Computed values

Task: estimate the HSE06 result for ordered Si0.5Ge0.5O2 [P2_1] (4 + 4 superlattice).
Answer: mean electron effective mass 0.70 m_e

When Ti (Im-3m) is measured, the volume is 17.68 Å³/atom (298 K, diffraction).
Task: estimate the EAM (force field) result for beta-Ti.
Answer: volume 18 Å³/atom